{"compound": "Ba4GeBr4", "space_group": "No. 215", "method": "DFT (LDA)", "mean atomic volume [Å³/atom]": 43.7}
{"compound": "rock-salt NbC", "space_group": "No. 225", "method": "DFT (PBE)", "mean atomic volume [Å³/atom]": 11.3, "measured": "volume 11.16 Å³/atom (diffraction)"}
{"compound": "Ta2PSbS2", "space_group": "No. 8", "method": "PET-OMAD-S (machine-learned potential)", "mean atomic volume [Å³/atom]": 18.6}
{"compound": "ScTaZnAs", "space_group": "No. 59", "method": "DFT (r2SCAN)", "mean atomic volume [Å³/atom]": 18.7}